First-principles data

| formula | space group | system | theory | remark | result | lab value |
|---|---|---|---|---|---|---|
| tetragonal Ru$_{2}$Co$_{11}$NiZn$_{2}$ | No. 139 | under biaxial strain of -2% in the (001) plane | SOGGA11 | - | theoretical band gap 0.00 eV | - |
| tetragonal CaYSeS | No. 99 | - | HISS | - | D(E) averaged from about 0.2 eV below to about 0.2 eV above E$_{F}$ 0.245 states/eV per atom | - |
| Hg5STe4 | Imm2 | +1% biaxial strain in the (010) plane | PET-OMAD-S (machine-learned potential) | - | volume 32.9 A^3/atom | - |
| tetragonal BaSrCa$_{2}$As$_{2}$O | No. 107 | - | MACE-MPA-0+D3(BJ) (machine-learned potential) | - | VRH shear modulus G 33.39 GPa; VRH-averaged elastic modulus E 82.26 GPa; elastic stiffness constant C$_{11}$ 102.3 GPa; elastic stiffness constant C$_{12}$ 34.45 GPa; elastic stiffness constant C$_{13}$ 23.89 GPa; elastic stiffness constant C$_{33}$ 93.00 GPa | - |
| orthorhombic MgPd$_{3}$ | No. 59 | - | DFT (PBEsol) | - | volume 15.0 A^3/atom | - |
| rhombohedral Sc$_{4}$RhCu$_{2}$In | No. 166 | 16 GPa | DFT (r2SCAN) | - | length of lattice vector a 4.504 Å; unit-cell parameter c 22.11 Å; theoretical density 6.728 g/cm3; average nearest-neighbor distance 2.668 Å; distance from rhodium to the closest atom in its first coordination shell 2.584 Å; maximum distance from Rh to its first-shell neighbors 2.717 Å | - |
| tetragonal Nb$_{8}$Mn | No. 139 | - | GFN1-xTB (tight binding) | - | compression modulus 99 GPa | - |
| tetragonal Ca$_{4}$Zr$_{3}$O$_{10}$ | No. 139 | - | SCAN0 | - | theoretical band gap 5.88 eV | - |
| In3Al2P3As2 | R3m | -3.6% biaxial strain in the (0001) plane, other dimensions held | GFN1-xTB (tight binding) | - | strain energy 31.58 meV per atom; average of the two in-plane principal stresses (tension taken as positive) -6.231 GPa | - |
| Ga8Se5S3 | P3m1 | -1% biaxial strain in the (0001) plane | PBEsol+D3(BJ) | - | volume 21.9 A^3/atom | - |
| tetragonal AgHgPS$_{4}$ | No. 82 | - | DFT (PBEsol) | - | CBM effective mass 0.24 m_0 | - |
| La2Zr2O7 | Fd-3m | +1% biaxial strain in the (001) plane | DFT (r2SCAN) | - | CBM effective mass 1.08 m_0 | - |
| Zr2CrRh | Cmmm | - | BEEF-vdW | - | enthalpy of formation -0.35 eV atom⁻¹ | - |
| Ta2MoO8 | Cmm2 | +6.75% shear strain between [010] and [001] | DFT (r2SCAN) | doubtful: the cells may differ in a second way, such as a distortion that only some of them made, so their differences needn't come from the stated change | directionally averaged hole effective mass (harmonic mean) 2.333 m_0; strain energy 10.39 meV per atom | - |
| monoclinic ordered Rb$_{0.5}$Li$_{0.5}$HBrCl | No. 5 | under uniaxial strain of +2.4% in the [010] direction | SevenNet-0 (machine-learned potential) | - | volume 28.1 A^3/atom | - |
| hexagonal BaHSI | No. 186 | - | LAK | - | volume 34.7 A^3/atom | - |
| cubic Fe$_{7}$Al | No. 225 | keeping the Ni$_{7}$Al lattice | SevenNet-0 (machine-learned potential) | - | elastic stiffness constant C$_{11}$ -3.88 GPa; elastic stiffness constant C$_{12}$ 0.96 GPa; elastic stiffness constant C$_{44}$ 125.3 GPa | - |
| tetragonal Os$_{2}$PO$_{5}$ | No. 141 | under uniaxial strain of -2% in the [001] direction | DFT (r2SCAN) | doubtful | strain energy 2.262 meV per atom | - |
| monoclinic NaTiHfTe$_{4}$ | No. 8 | - | OFR2 | - | D(E) averaged from about 0.2 eV below to about 0.2 eV above E$_{F}$ 0.648 states/eV per atom | - |
| cubic Mn$_{3}$Si | No. 223 | ISPIN = 1 | MS-B86bl | - | theoretical band gap 0.00 eV | Mn3Si (Fm-3m): band gap 0 eV (a metal, no gap) |
| triclinic RbSeO$_{4}$ | No. 2 | keeping the KSeO$_{4}$ lattice | DFT (PBEsol) | - | average nearest-neighbor distance 1.782 Å; average distance from the Rb site to its 6 nearest neighbors 2.791 Å | - |
| C15 TaCo$_{2}$ | - | - | DFT (PBEsol) | - | D(E) averaged from about 0.2 eV below to about 0.2 eV above E$_{F}$ 1.397 states/eV per atom; near-E$_{F}$ spin polarization -18.03 %; largest local magnetic moment (spin contribution) 0.319 μ_B | - |
| LaAgGe2Al | I-4m2 | - | PBEsol+D3 | - | enthalpy of formation -0.54 eV atom⁻¹ | - |
| monoclinic C$_{6}$H$_{6}$N$_{2}$O$_{4}$Se | No. 9 | - | HSE06+D3 | - | theoretical band gap 3.91 eV | - |